Simulation summary

MoSeTe in P-3m1, sheet, 4 layers by r2SCAN+D3(BJ) -> computed band-gap energy 0.6 eV
Ta₂W₂O₁₁ in R-3m by PBE+D3(BJ) -> bulk modulus B0 52 GPa
HfTiSi2 in P21/m, (110) surface, 9.0 Å film by PBE -> DOS near EF (about ±0.2 eV) 0.731 states/eV per atom
WMo₂S₃Se₃ in Cm, sheet, 1 layer by SevenNet-l3i5+D3(BJ) (machine-learned potential) -> cleaving energy 0.6 J/m²
WMoSTe₃ in Cm, sheet, 3 layers by HSE06@PBE (remark: doubtful) -> VBM depth below vacuum 5.2 eV
MgZnSe₂ in P3m1 by AM05 -> cell volume per atom 25 Å^3/atom
(110)-oriented CsRbGeF₆ surface in F-43m, 9.5 Å film by PBE -> VBM depth below vacuum 8.2 eV
CdZnO2 in P3m1, neutral O vacancy (next to 1 Cd and 3 Zn), 36-atom cell by PBE -> mean outward relaxation of the nearest neighbours around the defect 0.023 Å, maximum host-atom displacement 0.453 Å
In₂TeSe in P3m1, sheet, 1 layer by r2SCAN+D3(BJ) (remark: doubtful) -> VBM depth below vacuum 5.9 eV
BiSbTe3 in R3m, sheet, 1 layer by r2SCAN+rVV10 (remark: doubtful) -> EA 4.2 eV
WMoS3Se in P3m1 by PBE -> computed largest energy gap near the Fermi level 0.755 eV, computed E_LUMO − E_HOMO 0.755 eV
HfTiSi₄ in C2/m by PBE -> smallest interatomic separation 2.366 Å
Ni₃Sn in P6₃/mmc by PBEsol -> cell volume per atom 12 Å^3/atom; vs measured: volume = 12.89 Å³/atom (diffraction)
YSc₃Si₆N₈O₆ in Cm by MACE-MPA-0 (machine-learned potential) (remark: doubtful: the cell and its end members may not have kept one structure) -> ΔH_mix relative to Y₂Si₃N₄O₃ (P-421m) and Sc₂Si₃N₄O₃ (P-421m) -4.956 meV/atom
(100)-oriented Cd₄ZnTe₅ surface in Imm2, 4.6 Å film by PBE -> γ_surf 0.2 J/m²
AuInO₂ in R-3m, neutral O vacancy (VO), 28-atom cell by AM05 -> DOS near EF (about ±0.4 eV) 0.023 states/eV per atom